Computed values

When GaAl2N3 (space group Cm) is calculated with HSE06 hybrid DFT, the computed band gap is 4.7 eV. Measurements on GaAl2N3 (alloy, P63mc) find a band gap of 4.87 eV (film, optical transmittance and reflectance).

When RuOCl2F (space group P4_2/mnm, no. 136) is calculated with r2SCAN meta-GGA, the energy of formation is -1.1 eV per atom.

We ran r2SCAN+rVV10 on Y2TeSeS (space group R3m) and found that its net moment is 0.0 μB per atom.

When NaVO3 (space group R3c, no. 161) is calculated with r2SCAN meta-GGA, the energy of formation is -2.4 eV per atom. When NaVO3 (monoclinic, C2/c) is measured, the formation enthalpy is -1145 kJ/mol (298 K).